DFT results

As measured, Ni3B (Pnma) has a volume of 9.48 Å³/atom (293 K, diffraction). Calculations on orthorhombic trinickel boride in Pnma, No. 62 with r2SCAN yield a mean atomic volume of 9.2 Å³/atom.
Measurements on Ni3S4 (Fd-3m) find a formation enthalpy of -301.11 kJ/mol (298 K). With LAK, we obtain for Ni3S4 in Fd-3m an enthalpy of formation of -0.49 eV per atom.
Experiment gives BiOBr (P4/nmm) a volume of 20.64 Å³/atom (diffraction). Calculations on tetragonal BiOBr in P4/nmm with r2SCAN+rVV10 yield a mean atomic volume of 20.9 Å³/atom.
Calculations on GaBr3 in P21/c with OFR2 yield a cell parameter a of 8.815 Å, a lattice parameter b of 5.583 Å, a length of lattice vector c of 10.921 Å and a ∠(a, c) of 107.76 degrees.
Experimentally, Cd2SnO4 (Pbam) has a = 5.546, b = 9.888, c = 3.193 Å (diffraction, on the paper's own axes). With HSEsol, we obtain for orthorhombic cadmium stannate a cell parameter a of 5.521 Å, a lattice parameter b of 9.845 Å and a length of lattice vector c of 3.169 Å.
Measurements on Ni2MnIn (Fm-3m) find a saturation moment per atom of 1.143 μB (low-temperature magnetization). With r2SCAN, we obtain for Ni2MnIn in Fm-3m a total magnetic moment per atom of 1.21 μB per atom.
When La3Si2 (P4/mbm) is measured, a = 7.87, c = 4.5 Å. Calculations on tetragonal lanthanum silicide La3Si2 in P4/mbm, No. 127 with vdW-DF3-opt2 yield a cell parameter a of 7.874 Å and a length of lattice vector c of 4.396 Å.
Measurements on TaB2 (P6/mmm) find a = 3.098 Å (hexagonal). Calculations on AlB2-type tantalum diboride in P6/mmm, No. 191 with HSE06 yield a cell parameter a of 3.091 Å and a length of lattice vector c of 3.287 Å.